At the HSEsol level, Sn2HgMgP4 in I-4, #82 shows a V/N of 24.5 Å3/atom. At the r2SCAN+rVV10 level, Ni2Se3 in P-31c, #163 shows a formation energy per atom of -0.34 eV atom⁻¹. According to r2SCAN, the (210) surface of GeS2 in Fd-3m has a specific surface energy of 0.15 J/m2. According to phonons at Γ and the response to a field (r2SCAN), Al2AsP in R3m has an AMSET input static dielectric constant ε_0 of 9.9 and a polar phonon effective energy ħω_eff of 55 meV. At the r2SCAN level, ScYSrTe4 in Pnma, #62 shows a formation energy per atom of -1.70 eV atom⁻¹. At the PBEsol level, the (01-15) surface of Pr4N3 in R-3m shows a work function φ of 2.58 eV. According to r2SCAN+rVV10, monoclinic Bi2Pd has a net magnetic moment μ of 0.00 μB/atom. According to HSE06+D3, aluminum monoselenide in R-3m, #166 has a net magnetic moment μ of 0.00 μB/atom. At the r2SCAN level, TiHf2N in P63/mmc, #194 shows a V/N of 16.2 Å3/atom. According to r2SCAN+D4, GeCl in R-3m, #166 (remark: without LO-TO splitting) has a highest-frequency Γ mode without LO–TO splitting of 422 cm⁻¹. At the r2SCAN level, FeMnB2 in Pmc21, #26 shows a maximum on-site magnetic moment of 2.46 μB, a saturation magnetisation μ_0M_s of 1.54 T, an absolute DOS spin polarization at E_F of 11 % and a magnetic energy difference ΔE = E_other − E_FM (lowest-energy other order) of 56 meV per magnetic atom. Experiment gives FeMnB2 (alloy, Pnma) a saturation moment per atom of 0.6816 μB (magnetometry). According to r2SCAN, the (100) surface of BaPd4Bi2 in I4/mcm has a work function φ of 2.95 eV. At the PBEsol level, Sn2CuCoSc2 in P3m1, #156 shows a shear modulus G of 48 GPa and an elastic modulus (E) of 125 GPa. At the r2SCAN level, the In2Cu2TeS3 (11-1) surface in C2, #5 shows a specific surface energy of 0.43 J/m2. According to r2SCAN+rVV10, beta-Ga2O3 in C2/m has a calculated bandgap energy of 3.05 eV. Measurements on it find a band gap of 4.6 eV (beta, monoclinic, powder, 300 K, diffuse reflectance). At the r2SCAN+rVV10 level, L-Mg2NF shows a theoretical density of 3.14 g/cm^3, a ΔE vs. competing phases of 2 meV atom⁻¹ and an energy of cohesion of 4.40 eV atom⁻¹. Experiment gives it a density of 3.07 g/cm³ (tetragonal, X-ray density, powder X-ray diffraction).